Computed values

formula; space group; system; method; remark; result; experiment
Mo3VS6Se2; P3m1, #156; neutral Mo-site vacancy (site 2 of 3), 36-atom simulation cell; r2SCAN+D3(BJ); -; "density of states within about 0.4 eV of the Fermi level 0.322 states/eV per atom; spin polarisation near the Fermi level -10.45 %; net spin moment of the cell 2.962 μB; largest spin moment on one atom 1.080 μB"; -
W4Mo5; I4/mmm, #139; -; DFT-HSE06; -; density of states within about 0.2 eV of the Fermi level 0.384 states/eV per atom; -
Bi2InSb3Te9; P3m1, #156; Zr atom occupying a Bi lattice site (site 1 of 2), site fraction 1/6; DFT (LDA); doubtful: it includes the strain energy of another functional's geometry; substitution energy -1.43 eV; -
Mo2SSe2Te; P3m1, #156; Cl atom occupying a Se lattice site (site 1 of 2), 25% Cl doping; DFT-HSE06; -; "calculated gap between filled and empty levels 0.000 eV; net spin moment of the cell 1 μB; largest spin moment on one atom 0.869 μB"; -
Ba2YB2O6Cl; P2_1/m, #11; -; DFT-HSE06; -; "calculated widest gap near the Fermi level 5.807 eV; calculated gap between filled and empty levels 5.807 eV"; -
K5AuP2; P63/mmc; Rb substituting for K (next to 7 K and 4 P), 1 in 30; DFT (LDA); doubtful: it includes the strain energy of another functional's geometry; substitution energy 0.05 eV; -
Pt6ZnSb; Fm-3m, #225; -; vdW-DF2; -; density of states within about 0.4 eV of the Fermi level 0.561 states/eV per atom; -
CoSb2O3Br2; -; Pb atom occupying a Sb lattice site in a sheet, 12.5% Pb doping; DFT-r2SCAN; not the ground state; "calculated widest gap near the Fermi level 1.461 eV; calculated gap between filled and empty levels 0.000 eV"; -
ZnGa2Se4; P-42m, #111; Ge atom occupying a Ga lattice site, site fraction 1/8; PBEsol+D3; doubtful; "net spin moment of the cell 0.009 μB; largest spin moment on one atom 0.001 μB"; -
Ba4PtO6; R-3c; neutral Ba interstitial, 44-atom cell; SCAN+rVV10; -; "calculated widest gap near the Fermi level 1.220 eV; calculated gap between filled and empty levels 1.220 eV"; -
Sn2HgBi2; P-1, #2; (100)-oriented surface, 8.8 Å thick; HSE12; -; calculated band gap 0.00 eV; -
α-MgCl2; R-3m, #166; -; PET-OMat-S+D3(BJ) (machine-learned potential); -; volume 22.0 Å³/atom; volume 21.88 Å³/atom (diffraction)